Computed values

As measured, Bi12SiO20 (I23) has a bulk modulus of 63 GPa (powder, synchrotron X-ray diffraction under pressure). r2SCAN meta-GGA predicts that sillenite bismuth silicon oxide has a bulk modulus B of 63 GPa.

r2SCAN meta-GGA predicts that GdNiC2 [Amm2] has a bulk modulus B of 161 GPa.

r2SCAN+rVV10 predicts that Sc8SnSb5 [I-4] has a bulk modulus B of 79 GPa.

r2SCAN meta-GGA predicts that MgZnSn2O6 [R3] has a bulk modulus B of 186 GPa.

r2SCAN+rVV10 predicts that Ca2Mg2P3 [C2/m] has a bulk modulus B of 60 GPa.

r2SCAN+rVV10 predicts that LaRuGa2 [Pnma] has a bulk modulus B of 108 GPa.

DFT (PBEsol) predicts that Ti3GaC [Cmcm] has a bulk modulus B of 158 GPa.

r2SCAN+D4 gives Ag2IF·H2O [P21] a bulk modulus B of 33 GPa.

r2SCAN+rVV10 gives Ga4SnSb2Se [I-4] a bulk modulus B of 53 GPa.

r2SCAN meta-GGA predicts that Nd5Se4 [R-3m] has a bulk modulus B of 66 GPa.

r2SCAN meta-GGA gives Ga4Al2O9 [P-3c1] a bulk modulus B of 242 GPa.

r2SCAN+U+rVV10 gives NiGa2O4 [Imma] a bulk modulus B of 216 GPa.

DFT (PBEsol) gives Sc2RuAl3 [P63/mmc] a bulk modulus B of 119 GPa.

r2SCAN meta-GGA predicts that CrMn2AlB4 [Pmmm] has a bulk modulus B of 150 GPa.

DFT (PBEsol) gives Hf4NbN5 [I4/m] a bulk modulus B of 292 GPa.

r2SCAN meta-GGA gives Ca2SnGeSi2O10 [P-1] a bulk modulus B of 137 GPa.

r2SCAN+rVV10 predicts that Na2CdF4 [Pbam] has a bulk modulus B of 55 GPa.

r2SCAN meta-GGA predicts that alpha-lead orthovanadate [C2] has a bulk modulus B of 38 GPa.

r2SCAN meta-GGA predicts that Sc5TeSe5 [C2/m] has a bulk modulus B of 69 GPa.

r2SCAN meta-GGA predicts that La2NiO4 [Cmce] has a bulk modulus B of 141 GPa.

r2SCAN meta-GGA gives TmCoSi [Pnma] a bulk modulus B of 114 GPa.

r2SCAN+rVV10 gives BaPtBi [P-6m2] a bulk modulus B of 57 GPa.

r2SCAN+rVV10 gives Sr2H3I [P-3m1] a bulk modulus B of 37 GPa.

r2SCAN+U gives MgV3O9 [C2/c] a bulk modulus B of 28 GPa.

In experiments on HgS (P3221), the bulk modulus is 19.4 GPa (α (cinnabar), 298 K). r2SCAN+D4 predicts that cinnabar (mercury sulfide) [P3221] has a bulk modulus B of 21 GPa.

r2SCAN+rVV10 predicts that SrHfO3 [Pnma] has a bulk modulus B of 171 GPa.

r2SCAN+rVV10 predicts that β1-K2ThF6 has a bulk modulus B of 54 GPa.

r2SCAN+rVV10 predicts that ZnIrB4C16N16 [C2/m] has a bulk modulus B of 22 GPa.

r2SCAN+D4 predicts that Nb2Se2S [P21/m] has a bulk modulus B of 80 GPa.

r2SCAN+rVV10 predicts that ZrTi2Ga5 [P4/mbm] has a bulk modulus B of 118 GPa.

r2SCAN meta-GGA gives Sr5FeMo4O15 [C2/m] a bulk modulus B of 180 GPa.

r2SCAN meta-GGA predicts that Li2Cu3Ga [R-3m] has a bulk modulus B of 81 GPa.